## BaMg4Ge2Si (space group P4/mmm)
SevenNet-l3i5 (machine-learned potential) results
average volume per atom: 23.7 A^3/atom

## post-perovskite magnesium metagermanate
rigid-ion Morse (force field) results
average volume per atom: 9.4 A^3/atom
lab value: MgGeO3 (C2/c): volume 10.88 Å³/atom (293 K, diffraction)

## In4HgSeTe2 (space group P2/m), at 4 gigapascals
HSE results
average volume per atom: 26.1 A^3/atom

## In3GaAlP5 (space group Cm), at 6 gigapascals
r²SCAN results
average volume per atom: 21.9 A^3/atom

## InGa2N2As (space group P3m1)
PET-OMat-S (machine-learned potential) results
average volume per atom: 16.8 A^3/atom

## Ru2NiAl2 (space group I4mm)
r2SCAN+rVV10 results
average volume per atom: 12.7 A^3/atom

## HfZr2GeO8 (space group I-42m)
PET-OMAD-S (machine-learned potential) results
average volume per atom: 10.8 A^3/atom

## silver(I) selenide (Ag2Se) (space group Cmcm)
HSE results
average volume per atom: 24.5 A^3/atom
lab value: Ag2Se (P212121): volume 19.80 Å³/atom (diffraction)

## In2ZnGeN4 (space group I-4)
GGA-PBEsol results
average volume per atom: 13.2 A^3/atom

## TaPtCu4 (space group F-43m)
BLYP results
average volume per atom: 13.7 A^3/atom

## VIn3O4Cl4 (space group Fmm2)
MACE-MPA-0+D3(BJ) (machine-learned potential) results
average volume per atom: 19.3 A^3/atom

## YSc2Pt6Pd3 (space group C2/m)
GGA-PBEsol results
average volume per atom: 15.8 A^3/atom

## Ta2AgBr12 (space group P-1)
LDA results
average volume per atom: 26.9 A^3/atom

## SnHfSi2O7 (space group C2)
GGA-PBEsol results
average volume per atom: 12.7 A^3/atom

## K2CaIBr3 (space group Cm), +2% [010] uniaxial strain
r²SCAN results
average volume per atom: 35.4 A^3/atom

## Cu2In (space group C2/c), biaxial ε∥ = +1.2%, (010) plane
r²SCAN results
average volume per atom: 14.9 A^3/atom

## L12-ordered Fe3Pt, biaxial ε∥ = -1.5%, (111) plane
MEAM (force field) results
average volume per atom: 12.4 A^3/atom
lab value: unstrained Fe3Pt (Pm-3m): volume 12.97 Å³/atom (diffraction)

## BeZn4Se3Te2 (space group Imm2)
PET-OMat-S (machine-learned potential) results
average volume per atom: 24.6 A^3/atom

## ordered WSi0.75Ge1.25 (space group Imm2), at 10 gigapascals
HSE results
average volume per atom: 13.7 A^3/atom

## Lu2ZnIn (space group P4/mmm)
GGA-PBEsol results
average volume per atom: 22.0 A^3/atom

## HfWSn (space group I4/mmm)
PET-MAD-S 1.6 (machine-learned potential) results
average volume per atom: 20.0 A^3/atom

## zirconium ditelluride (ZrTe2) (space group R-3m), at 4.5 gigapascals
LDA results
average volume per atom: 26.3 A^3/atom

## ordered Mg0.2Zn0.8Se (space group I-4m2), biaxial ε∥ = -1.5%, (001) plane
GGA-PBEsol results
average volume per atom: 22.8 A^3/atom

## BaSr2Pd6Sn3 (space group C2/m)
GGA-PBEsol results
average volume per atom: 23.9 A^3/atom

## Mg3InN3 (space group P4/mmm)
SevenNet-0 (machine-learned potential) results
average volume per atom: 12.8 A^3/atom

## cadmium germanium phosphide chalcopyrite, biaxial ε∥ = +1%, (001) plane
PET-OMat-S (machine-learned potential) results
average volume per atom: 23.3 A^3/atom
lab value: unstrained CdGeP2 (I-42d): volume 22.15 Å³/atom (diffraction)

## Ca3Mg2Cu2P4 (space group P-3m1)
MACE-MPA-0 (machine-learned potential) results
average volume per atom: 19.8 A^3/atom

## tetragonal BaO2 (space group I4/mmm)
r2SCAN+D4 results
average volume per atom: 16.4 A^3/atom
lab value: volume 16.33 Å³/atom (diffraction)

## Ti4Ta4CrMo (space group P-1), biaxial ε∥ = -3.6%, (001) plane
HSE results
average volume per atom: 16.0 A^3/atom

## Li2Sc2STe3 (space group C2)
r2SCAN+D3(BJ)-ATM results
average volume per atom: 30.1 A^3/atom

## AgCaScF6 (space group P3)
PET-MAD-S 1.6 (machine-learned potential) results
average volume per atom: 11.6 A^3/atom

## Rh3AsP (space group I2_12_12_1)
HSE results
average volume per atom: 14.3 A^3/atom